When KBaP (potassium barium phosphide) in F-43m, No. 216 (-2.4% biaxial strain in the (110) plane) is calculated with r2SCAN meta-GGA (remark: doubtful), the conduction-band effective mass is 0.28 m_0. We ran MEAM (force field) on CoPd3 in R-3m and found that its mean atomic volume is 13.9 A^3/atom. When CsZnBi in P4/nmm is calculated with r2SCAN meta-GGA, the D(E) averaged from about 0.2 eV below to about 0.2 eV above EF is 0.133 states/eV per atom. When C14H4S12 in P2_1, No. 4 is calculated with rev-vdW-DF2 (remark: doubtful), the conduction-band effective mass is 3.17 m_0. When Ru4CoPtAl6 intermetallic in P4/mmm, No. 123 is calculated with WC (remark: doubtful: it includes the strain energy of another functional's geometry), the ΔEf is -0.70 eV per atom. We ran r2SCAN+rVV10 on ZnSnSCl2 in Cmcm, No. 63 (+1.6% uniaxial strain along [001]) and found that its calculated minimum direct band gap is 2.857 eV. When HNiS2 in Pmn2_1, No. 31 (on the lattice of HRhS2) is calculated with DFT-LDA, the D(E) averaged from about 0.2 eV below to about 0.2 eV above EF is 0.372 states/eV per atom. We ran PET-MAD-S 1.6 (machine-learned potential) on Zr5Se4 (zirconium selenide) in I4/m, No. 87 (-2% uniaxial strain along [110]) and found that its strain energy Es is 3.130 meV/atom and its uniaxial stress (tension positive) is -2.204 GPa. We ran DFT (PBEsol) on Ba2Ca2ZnCd intermetallic in Amm2, No. 38 and found that its unit-cell parameter a is 4.574 Å, its lattice constant b is 4.341 Å, its c-axis lattice parameter is 23.12 Å, its mass per unit volume is 3.852 g cm⁻³ and its mean distance to the closest neighbouring atom is 3.135 Å. When ecandrewsite (ZnTiO3) (+3% biaxial strain in the (0001) plane) is calculated with DFT (PBEsol), the strain energy Es is 21.94 meV/atom and the mean biaxial stress (tension positive) is 11.42 GPa. When W2Au10Zn3Pd intermetallic in Amm2, No. 38 is calculated with DFT (PBEsol), the mean atomic volume is 16.1 A^3/atom. When Y4InGaN2 (yttrium indium gallium nitride) in P-6m2, No. 187 is calculated with DFT (PBEsol), the elastic constant C33 is 166.8 GPa, the elastic constant C44 is 51.31 GPa, the νH is 0.262, the polycrystalline longitudinal sound velocity is 5.249 km/s, the transverse elastic wave velocity in the polycrystal is 2.983 km/s and the Debye temperature (elastic) is 364.1 K. We ran HLE17 on thortveitite (Sc2Si2O7) (remark: doubtful) and found that its mh* (harmonic average over directions) is 3.987 m_0. We ran BEEF-vdW on Ti2CrIr2CuGa2 in P-4m2, No. 115 (P-4m2 order with 100% unlike pairs) and found that its magnetic moment per atom is 0.19 μB per atom. We ran optB88-vdW on Ag3Sn5 intermetallic in Pmmm, No. 47 (remark: doubtful) and found that its D(E) averaged from about 0.2 eV below to about 0.2 eV above EF is 0.335 states/eV per atom. We ran DFT (PBEsol) on W3MoO12 in Pmmm and found that its ΔEf is -2.13 eV per atom. Experimentally, unstrained SnNb2O6 (C2/c) has an optical gap of 2.33 eV (roughly, with about 2.45 eV in most powders from a flux, at an unstated temperature, by diffuse reflectance). When SnNb2O6 (tin niobium oxide) in C2/c, No. 15 (-3.6% uniaxial strain along [100]) is calculated with BEEF-vdW, the calculated electronic band gap is 1.73 eV. When Hg2Be4SeTe5 in P3m1, No. 156 is calculated with r2SCAN meta-GGA (remark: without LO-TO splitting), the highest Γ-point phonon frequency is 530 cm^-1. Experimentally, unstrained TaN (ε, hexagonal, P-62m) has a band gap of 0 eV (a metal, no gap). We ran HSE06 hybrid DFT on TaN (tantalum nitride) in P-62m, No. 189 (+1.2% shear strain between [1-100] and [11-20]) and found that its calculated electronic band gap is 0.00 eV. When scrutinyite (PbO2) (+1.6% uniaxial strain along [001]) is calculated with PET-OMAD-S (machine-learned potential), the strain energy Es is 1.214 meV/atom and the uniaxial stress (tension positive) is 1.728 GPa. We ran r2SCAN meta-GGA on Pt3Ni3GeSi5 in P4mm and found that its bulk modulus B is 180 GPa. We ran r2SCAN+D3(BJ)-ATM on C2H6N4Se2 in P2_1/c, No. 14 (remark: doubtful) and found that its conduction-band effective mass is 4.01 m_0. We ran r2SCAN meta-GGA on ScIrCoGe (scandium iridium cobalt germanide) in F-43m, No. 216 and found that its calculated electronic band gap is 0.00 eV. We ran MACE-MPA-0 (machine-learned potential) on Co8Li3ZnGe4 in I4/mmm and found that its ΔEf is -0.07 eV per atom. When C10Br8N2 in P21/c (at 2 GPa) is calculated with MACE-MPA-0+D3(BJ) (machine-learned potential), the lowest ω_opt(Γ) (< 0 if imaginary) is 12.97 cm^-1. We ran r2SCAN meta-GGA on K2CdGeTe4 in I-42m, No. 121 and found that its mh* (harmonic average over directions) is 0.668 m_0. When La2Ni2In intermetallic in P4/mbm, No. 127 (+2.4% biaxial strain in the (100) plane) is calculated with MACE-MPA-0 (machine-learned potential), the mean atomic volume is 23.2 A^3/atom. When Ca2Ir4ZnSi3 (calcium iridium zinc silicide) in P-4m2, No. 115 (on the lattice of Ca2Ir4ZnGe3) is calculated with HSE06 hybrid DFT, the calculated electronic band gap is 0.00 eV. We ran SevenNet-0 (machine-learned potential) on ZrNi2Ge (zirconium nickel germanide) in P6_3/mmc, No. 194 and found that its ΔEf is -0.64 eV per atom. When MgSe (zincblende, F-43m) is measured, the band gap is 4.0 eV. When MgSe (magnesium selenide) in R-3m, No. 166 is calculated with DFT-LDA, the calculated electronic band gap is 2.17 eV. We ran DFT (PBEsol) on BaMgCu intermetallic in P4/nmm, No. 129 and found that its D(E) averaged from about 0.2 eV below to about 0.2 eV above EF is 0.755 states/eV per atom. We ran DFT (PBEsol) on MnRu2Co3 in C2/m (on the lattice of MnFe2Co3) and found that its mean distance to the closest neighbouring atom is 2.350 Å and its Ru-site bond length averaged over the 8 nearest neighbours is 2.469 Å.